Computed values

monoclinic double perovskite Sr<sub>2</sub>CaMoO<sub>6</sub> by r2SCAN meta-GGA => cell volume per atom 13.8 A^3/atom; vs experiment: volume = 13.79 Å³/atom (diffraction)
YIn [R3m], no spin by r2SCAN meta-GGA => cell volume per atom 26.7 A^3/atom; vs experiment: YIn (Pm-3m): volume = 27.65 Å³/atom (diffraction)
Mg8Pd40Sb7P [I4/mmm] by r2SCAN meta-GGA => cell volume per atom 16.6 A^3/atom
CuW7(P2O7)8 [P-1] by r2SCAN+U => cell volume per atom 13.1 A^3/atom